r2SCAN+SOC gives Cu$_2$TaTi [No. 187] a density of states within about 0.2 eV of the Fermi energy of 0.988 states/eV per atom. TPSS predicts that ordered Ca$_{0.8}$Sr$_{0.2}$O [No. 87] has a computed E$_g$^dir of 3.679 eV. PBEsol predicts that Bi2Ti4O11 [C2/m] (+2% biaxial strain in the (001) plane) (remark: without LO-TO splitting) has a top zone-centre optical mode of 872 1/cm. MACE-MPA-0 (machine-learned potential) gives CuCo$_2$Nb$_3$ [No. 164] (-1% strain applied along the [11$\bar{2}$0] axis) a mean atomic volume of 15 Å³ per atom. AM05 predicts that ordered Mg$_{0.25}$Cd$_{0.75}$S$_{0.75}$Se$_{0.25}$ [No. 156] ((0001) in-plane biaxial strain of +1.2%) has a computed E$_g$^dir of 1.125 eV. r2SCAN+SOC gives RaSnCl6 [R-3] a formation energy of -1.8 eV/atom. PET-OMat-S (machine-learned potential) gives Al$_2$Ni$_4$ZrY [No. 187] (remark: without LO-TO splitting) a top zone-centre optical mode of 340 1/cm. HSE06 predicts that zinc-blende MgTe (+2.4% strain applied along the [001] axis) has a computed electronic band gap of 3.2 eV. As measured, unstrained MgTe (F-43m) has a band gap of 3.5 eV (quoted in the Experimental column of Table 1). PBEsol predicts that Hf$_2$S [No. 194] (+2.4% strain applied along the [11$\bar{2}$0] axis) has a mean atomic volume of 19 Å³ per atom. r2SCAN predicts that ZnGa$_2$In [No. 123] (remark: without LO-TO splitting) has a top zone-centre optical mode of 159 1/cm. optB88-vdW predicts that CaSnS2 [P4/mmm] (-3% biaxial strain in the (001) plane) has a strain energy of 22.56 meV atom⁻¹ and an avg. in-plane stress (+ = tension) of -5.395 GPa. r2SCAN+D3(BJ) predicts that TiZnO$_3$ [No. 36] (+1.5% strain applied along the [010] axis) has a computed electronic band gap of 2.7 eV. In the lab, unstrained TiZnO3 (R-3) shows a band gap of 3.1 eV. r2SCAN gives GaNi$_2$Cu$_2$Zr [No. 44] ((001) in-plane biaxial strain of -0.5%) a density of states within about 0.2 eV of the Fermi energy of 0.691 states/eV per atom, a strain energy of 0.408 meV atom⁻¹ and an avg. in-plane stress (+ = tension) of -0.979 GPa. r2SCAN gives Pb6SSe5 [C2/m] a lowest q = 0 optical phonon frequency ν$_{opt}$ (minus sign if imaginary) of 13.60 1/cm. PET-MAD-S 1.6 (machine-learned potential) predicts that Ca$_4$AsTe$_2$Cl [No. 139] has an elastic constant C$_{44}$ of 19.44 GPa, a polycrystalline Poisson's ratio ν (Hill average) of 0.233, a longitudinal sound velocity v$_l$ (polycrystalline) of 4.297 km/s, a shear sound speed (polycrystalline) of 2.536 km/s and a θ$_D$^el of 269.4 K. HSE06 predicts that Zn$_5$Au [No. 189] has a density of states within about 0.2 eV of the Fermi energy of 0.144 states/eV per atom. PBEsol predicts that GeSiC [P3m1] (-2% uniaxial strain along [0001]) has a density of states within about 0.2 eV of the Fermi energy of 0.195 states/eV per atom and a stress along the uniaxial loading direction (positive for tension) of -4.654 GPa. PBEsol predicts that Ag$_5$Pd [No. 65] ((100) in-plane biaxial strain of +0.8%) (remark: without LO-TO splitting) has a top zone-centre optical mode of 184 1/cm. LMBJ predicts that LiTiRhGe [F-43m] has a computed E$_g$^dir of 1.582 eV. LDA predicts that PbO [No. 62] ((100) in-plane biaxial strain of -2%) has a computed electronic band gap of 1.6 eV. When unstrained PbO (litharge (α, tetragonal), P4/nmm) is measured, the band gap is 1.9 eV. SevenNet-l3i5 (machine-learned potential) gives V$_3$NbLu$_4$Si$_4$ [No. 121] a formation energy of -0.6 eV/atom. HSE06 gives BaNa$_2$SiTe$_4$ [No. 121] a computed E$_g$^dir of 1.786 eV. AM05 predicts that MgY$_3$ [No. 221] has a density of states within about 0.2 eV of the Fermi energy of 1.671 states/eV per atom and an average electron speed at the Fermi level of 2.090 10⁵ m/s. SevenNet-0 (machine-learned potential) predicts that VWN [No. 12] has a Voigt–Reuss–Hill shear modulus of 82.04 GPa, a VRH Young's modulus of 229.6 GPa, a polycrystalline Poisson's ratio ν (Hill average) of 0.399, a longitudinal sound velocity v$_l$ (polycrystalline) of 6.385 km/s, a shear sound speed (polycrystalline) of 2.613 km/s and a θ$_D$^el of 390.6 K.